| Formula | Symmetry | Case | Functional | Remark | Result | measured |
|---|---|---|---|---|---|---|
| Ag4CuLa5 | #123 | (101) surface plane, 10.8 Å slab | PBEsol | - | surface energy 1.05 J/m² | - |
| GaNiZr | #189 | Y_Zr, substituted fraction x = 1/9 | PET-OMat-S (machine-learned potential) | - | substitution energy E_sub 0.10 eV | - |
| Al2GaY | #123 | Pb_Al, substituted fraction x = 1/16 | r²SCAN | - | a-axis length 4.238 angstrom; lattice parameter c 4.342 angstrom; mean dopant-site bond length (CN = 12) 3.146 angstrom; ΔV/V (per-atom volumes) 2.530 % | - |
| Hf2PtGe2 | C2/m | (010) surface, 4.0 Å film | r²SCAN | - | DOS near EF (about ±0.2 eV) 0.594 states/eV per atom | - |
| Mg3Pt12W | #123 | Vac_Pt^0 (site 2 of 5), 32-atom supercell, referenced to the pure elements | MS-PBEl | doubtful: it includes the strain energy of another functional's geometry | formation energy 2.02 eV | - |
| FrZnBi | P-6m2 | (11-20) surface, 7.0 Å film | r²SCAN | - | theoretical direct band gap 0.936 eV | - |
| AsGa6InSb6 | #8 | Vac_Ga^0 (site 2 of 6), 42-atom supercell, referenced to the pure elements | PBEsol | doubtful | formation energy 2.31 eV | - |
| PdTlY | #157 | Vac_Pd^0 (next to 3 Tl and 6 Y), 27-atom supercell, referenced to the pure elements | PET-OMat-S (machine-learned potential) | - | formation energy 1.79 eV | - |
| AlCr2Mn3 | #123 | - | PBEsol | - | a-axis length 2.796 angstrom; lattice parameter c 8.508 angstrom; ρ 7.383 g/cc; mean distance to the closest neighbouring atom 2.390 angstrom; min. internuclear distance 2.344 angstrom | - |
| AuY | #63 | (100) surface plane, 9.2 Å slab | PBEsol | - | surface energy 1.24 J/m² | - |
| B20 RuGe | P213 | - | HSE06 | - | theoretical largest energy gap near the Fermi level 0.644 eV; theoretical highest occupied to lowest unoccupied eigenvalue gap 0.644 eV | band gap = 0.15 eV (B20 cubic, ceramic, electrical resistivity) |
| Hf3Se6SnTe2 | - | As_Te (next to 3 Hf) in a sheet, substituted fraction x = 1/6 | r²SCAN | - | DOS near EF (about ±0.4 eV) 0.178 states/eV per atom | - |